DFT results

compound & symmetry & case & theory & remark & result & observed \\
\hline
La2AlGaO6 & R-3 & - & SevenNet-0 (machine-learned potential) & - & bulk modulus K 167 GPa & - \\
B2NAs & P3m1, trigonal & - & r2SCAN+rVV10 & - & E_form 0.29 eV/atom & - \\
MnCr3Pt12 & Im-3m, cubic & - & LDA & - & magnetic moment 0.74 Bohr magnetons per atom & - \\
ordered Cs0.5Li0.5O & C2/c, monoclinic & - & r2SCAN & - & ρ 3.584 g cm⁻³; avg. NN distance r_NN 1.989 Å; a-axis length 7.177 Å; lattice parameter b 8.567 Å; cell length c 5.984 Å; β angle of the conventional unit cell 120.1 degrees & - \\
Tl2NbSCl5 & I4mm, tetragonal & - & rMS-RPBEl & doubtful: it relaxed to a cell whose proportions differ from the given one's by over 8% & average volume per atom 34.7 Å³ per atom & - \\
PbZrSi2O7 & C2, monoclinic & on the lattice of CaZrSi2O7 & HLE16 & doubtful & hole effective mass m_h* harmonically averaged over directions 1.967 m₀ & - \\
TeSO4 & C2/c, monoclinic & at 8 GPa & SevenNet-l3i5+D3(BJ) (machine-learned potential) & - & average volume per atom 12.5 Å³ per atom & - \\
NaAg3HfO4 & P-43m, cubic & - & PBEsol & - & lowest ω_opt(Γ) (< 0 if imaginary) -55.89 cm⁻¹ & - \\
SnPd2Te3Se3 & P3m1, trigonal & - & LDA & - & N(E) within ~0.2 eV of E_F 0.510 states/eV per atom & - \\
C6Cl2N4S2 & P21/c, monoclinic & at 4 GPa & r2SCAN+D3(BJ) & - & average volume per atom 13.1 Å³ per atom & C6Cl2N4S2 (P21/c) at ambient pressure: volume 15.53 Å³/atom (293 K, diffraction) \\
BaAuZn2Ga & I4mm, tetragonal & - & PBEsol & - & average volume per atom 21.5 Å³ per atom & - \\
CsRbAgBi & P21/m, monoclinic & - & MS0 & - & E_form -0.37 eV/atom & - \\